Simulation summary

FeRh₄ (space group R3̄m) by PBEsol => density 11.82 g/cm³, mean distance to the nearest neighbour 2.604 Å, lattice constant a 2.659 Å, lattice constant c 32.19 Å, mean distance from the Fe site to its 12 nearest neighbours 2.613 Å
BeCd₅SSe₅ (space group P3m1) by LDA => volume 24.7 Å³/atom
Ba2Ir2Al7Ga (space group P2/m) by PBEsol => volume 20.8 Å³/atom
stannite Cu2ZnGeS4 (space group I-42m), +3% uniaxial strain along [001] by HSE06 => lattice constant a 5.238 Å, lattice constant c 11.03 Å, density 4.316 g/cm³, mean distance to the nearest neighbour 2.275 Å, shortest distance from Cu to its first shell of neighbours 2.319 Å, longest distance from Cu to its first shell of neighbours 2.319 Å; vs observed: unstrained Cu2ZnGeS4 (stannite, I-42m): a = 5.342, c = 10.513 Å (300 K), density 4.354 g/cm³ (300 K, X-ray)
niobium(IV) fluoride (space group I4/mmm), ε_biax = +3% in the (001) plane, all other strains zero by HISS => calculated band gap 0.00 eV
Ag₂SrTe₂ (space group I4/mmm) by RPA@r2SCAN => energy relative to the P-3m1 structure 61.45 meV/atom
GaBi₃S₃Te₃ (space group Pm), biaxially strained by +1.2% in the (001) plane by GW (G0W0 from r2SCAN) => onset of strong absorption (10 per μm) 2.130 eV, reflectance at 589 nm 42.58 %, refractive index at 589 nm 4.714, extinction coefficient at 589 nm 0.434, refractive index at 193 nm 0.938, extinction coefficient at 193 nm 1.816
C30H18 (space group P21/c) by r2SCAN+D3(BJ) => volume 9.1 Å³/atom; vs observed: volume 9.30 Å³/atom (100 K, diffraction)
Bi₂MgBa₂ (space group Cmc2₁), -0.8% strain applied along the [010] axis by r2SCAN => mean electron effective mass 0.13 m_e
Ga₇P₆Sb (space group R3m) by PET-OMat-S (machine-learned potential) => lowest optical phonon at the zone centre (negative if imaginary) 34.95 cm⁻¹
BaFeSbO6 (space group P312), spins alternating (0001) planes by r2SCAN => volume 14.6 Å³/atom
NiTa₃W₂ (space group Cm), at the lattice parameters of W₂Mo₃Ni by HSE06 => calculated band gap 0.00 eV
Pt₂SnS₂Se₄ (space group P3m1), -0.75% strain applied along the [0001] axis by HSE06+D3(BJ) => density of states within about 0.2 eV of the Fermi level 0.051 states/eV per atom, energy relative to the unstrained cell 0.142 meV/atom, uniaxial stress, positive in tension -0.265 GPa
La₂SiBr₂ (space group P3̄m1) by evGW0@r2SCAN => calculated smallest direct gap 0.805 eV
AlGaNi₂Sr (space group I4̄m2) by PBEsol => bulk modulus 86 GPa
carbon diselenide (space group P4₂/mnm), 3 GPa by r2SCAN+D3(BJ) => mean electron effective mass 0.65 m_e